Compound, Space group, Case, Theory, Result, observed
Ti3Ga2N, P4_132, interstitial chlorine atom, r2SCAN, net cell magnetic moment change ΔM for one added Cl atom 0.00 μ_B, -
TiTaSi, I4/mmm, -, r2SCAN, V/N 15.6 A^3/atom, -
cubic barium difluoride, -, ISPIN = 1, r2SCAN, E_f -4.19 eV atom⁻¹, "BaF2 (fluorite, Fm-3m): formation enthalpy = -1209 kJ/mol"
CdBe4Te5, I-4, -, HSE06, computed band gap Eg 2.88 eV, -
Mg16Co15Ge16As, I-42m, -, r2SCAN, E_f -0.18 eV atom⁻¹, -
GaSnS3, P-31m, -, r²SCAN+rVV10, V/N 22.5 A^3/atom, -
zinc blende ZnS, -, (110)-oriented surface, band alignment in G0W0 (on r²SCAN's bands), ionization energy (G0W0) 7.31 eV; depth of the G0W0 quasiparticle conduction band edge below the vacuum level 3.54 eV; G0W0 hole injection barrier from rutile TiO2 -0.86 eV; lower of the G0W0 electron and hole injection barriers from rutile TiO2 -0.86 eV; electron barrier height Φe from rutile-phase TiO2 for the most stable surface in G0W0 1.25 eV, "ionisation energy = 7.5 eV ((110) face, photoemission), electron affinity = 3.8 eV ((110) face, photoemission ionisation energy minus band gap)"
tetradymite-type Bi2TeSe2, -, -, rev-vdW-DF2, calculated density 7.56 g cm⁻³; E_hull (compound itself excluded from the hull) 37 meV/atom, "density = 7.94 g/cm³ (tetradymite structure, from X-ray cell)"
ZrFeIr, Imma, (013)-oriented surface, r2SCAN, WF 4.14 eV, -
BaIrZn3, Imma, (101) surface, r²SCAN+rVV10, surface energy γ 1.05 J m-2, -
Mg2InTaO6, R3, "ion: Cu, by: interstitial, directions: 1", a learned potential (on structures that it relaxed and DFT didn't), copper interstitial migration energy along the most favorable pathway (machine-learning potential) 0.84 eV, -
B2 osmium monosilicide, -, (110)-oriented surface, LDA, surface energy γ 2.15 J m-2, -